We ran DFT-LDA on MoCoGaC (space group P3̄m1) (remark: doubtful: it includes the strain energy of another functional's geometry) and found that its heat of formation is -0.16 eV atom⁻¹.
We ran r²SCAN on B11 TiAu (space group P4/nmm) (-3% biaxial strain in the (110) plane) and found that its density of states N(E) averaged over approximately E_F ± 0.2 eV is 0.490 states/eV per atom, its average electron speed at the Fermi level is 4.245 10⁵ m/s, its strain energy is 34.63 meV atom⁻¹ and its ⟨σ_∥⟩ (tension positive) is -11.47 GPa.
We ran GGA-PBEsol on ReTiSe₄ (space group Cmmm) and found that its mean atomic volume is 20.9 Å³/atom.
We ran MACE-MPA-0 (machine-learned potential) on Ru₄Rh₂NiAl₇ (space group C2/m) (under 6 GPa) and found that its mean atomic volume is 13.0 Å³/atom.
We ran HSE on BaAlBO₃F₂ (space group P6₃/m) (under 8 GPa) and found that its a-axis lattice constant is 4.795 Å, its lattice constant c is 8.984 Å, its density is 4.847 g/cm^3, its average nearest-neighbor distance ⟨d_NN⟩ is 1.709 Å, its shortest Ba nearest-neighbour distance is 2.801 Å and its maximum first-shell Ba–neighbour separation r_max is 2.807 Å. As measured, BaAlBO3F2 (P63/m) at ambient pressure has a = 4.882, c = 9.398 Å (diffraction).
When ordered Cd₀.₃₇₅Hg₀.₁₂₅Zn₀.₅S (space group R3m) is calculated with GGA-PBEsol, the hole effective mass (harmonic mean over directions) is 0.416 m0.
We ran evGW@r²SCAN on Ge2S3H2 (space group R-3) (-0.75% biaxial strain in the (0001) plane) and found that its theoretical energy gap is 5.15 eV.
We ran r²SCAN on Ba₅As₂OTe (space group P4/mmm) and found that its effective mass of electrons is 0.33 m0.
We ran DFT-LDA on Ga₄NP₃ (space group P3m1) ([11̄00] axis strained uniaxially by +2%) and found that its mean atomic volume is 18.0 Å³/atom.
We ran optB88-vdW on CdY (space group Pm-3m) and found that its density of states N(E) averaged over approximately E_F ± 0.2 eV is 1.138 states/eV per atom, its average electron speed at the Fermi level is 3.104 10⁵ m/s, its G_VRH is 26.97 GPa, its polycrystalline Young's modulus (Hill) is 70.49 GPa, its C11 is 79.59 GPa and its C12 is 51.47 GPa.
When CaIn₂Bi₂ (space group P6₃/mmc) is calculated with MACE-MPA-0 (machine-learned potential) (remark: without LO-TO splitting), the ω_max(Γ) is 156 cm^-1.
When Co₂Pd₃Ni (space group C2/m) is calculated with EAM (force field), the bulk modulus K is 180 GPa.